DFT results

InVO4 (I41/a); PET-OMAD-S+D3(BJ) (machine-learned potential); volume 11 Å^3/atom [lab value: InVO4 (Cmcm): volume 13.53 Å³/atom (diffraction)]
Mo-W-Ir-Co compound MoWIr2Co4 (Amm2); MACE-MPA-0 (machine-learned potential); volume 13 Å^3/atom
zirconium chromium germanide (ZrCr6Ge6) (P6/mmm); PET-OMat-S (machine-learned potential); volume 14 Å^3/atom
Cr-Al compound Cr5Al (C2/m); BEEF-vdW; volume 12 Å^3/atom
ZrTaNb (P3m1), -3.6% biaxial strain in the (0001) plane; TM; volume 19 Å^3/atom
Ge2Sn3S2Se8 (P3m1); r2SCAN+D3(BJ); volume 24 Å^3/atom
palladium gallium tin germanide (Pd8Ga6SnGe) (R3), (0001) biaxial strain, ε = -0.5%; r2SCAN; volume 15 Å^3/atom
HfZrTi2Nb4Ge4 (Amm2); MACE-MPA-0 (machine-learned potential); volume 18 Å^3/atom